Computed values

We ran LDA on a (100)-oriented surface of scandium sulfide Sc2S3 (space group #70) (3.7 Å film) and found that its ionisation energy is 6.25 eV.

As measured, SrSnO3 (Pnma) has an ionisation energy of 7.923 eV (film, 11 nm, in situ UPS). When a (11-20)-oriented surface of strontium tin oxide SrSnO3 (space group #167) (5.8 Å film) is calculated with r²SCAN+D3(BJ)-ATM, the ionisation energy is 5.81 eV.

When the β-SrCN2 (10-10) surface (space group #166) (6.8 Å film) is calculated with HISS, the ionisation energy is 6.07 eV.

When the (101) surface of scheelite-type ScVO4 (space group I41/a) (13.2 Å film) is calculated with HISS, the ionisation energy is 8.20 eV.

We ran PBEsol+D3(BJ) on the K2HOCl (100) surface (space group #11) (12.1 Å film) and found that its ionisation energy is 4.47 eV.

We ran PBEsol on the HfZr2SiC4 (11-20) surface (space group #156) (3.4 Å film) and found that its ionisation energy is 3.82 eV.

We ran rev-vdW-DF2 on a (11-20)-oriented surface of lithium gold hydride LiAuH2 (space group #166) (14.1 Å film) and found that its ionisation energy is 5.04 eV.

We ran PBEsol on the Ga4N3As (010) surface (space group #8) (6.7 Å film) and found that its ionisation energy is 5.26 eV.

When a sheet of ZrTeS4 (space group P2/m) (4 layers) is calculated with HISS+SOC, the ionisation energy is 6.42 eV.

We ran HISS on Pt-site Bi (Bi_{Pt}) (site 4 of 4) in a sheet of Pt4S3Se5 (8.33% Bi) (remark: doubtful) and found that its ionisation energy is 5.76 eV.

When the K2NiF4-type K2ZnF4 (100) surface (10.2 Å film) is calculated with r²SCAN, the ionisation energy is 5.96 eV.

We ran r²SCAN on the ZnGeN2 (110) surface (space group #122) (4.8 Å film) and found that its ionisation energy is 5.96 eV.

When the RhSbO4 (010) surface (space group #14) (9.2 Å film) is calculated with HSE06, the ionisation energy is 7.51 eV.

When the AlB5N6 (100) surface (space group #5) (4.0 Å film) is calculated with HSE06, the ionisation energy is 7.36 eV.

When a (010)-oriented surface of scandium telluride Sc2Te3 (space group #12) (6.1 Å film) is calculated with LDA, the ionisation energy is 4.90 eV.

When the (010) surface of SnSi8C (space group Cm) (3.7 Å film) is calculated with r²SCAN, the ionisation energy is 5.31 eV.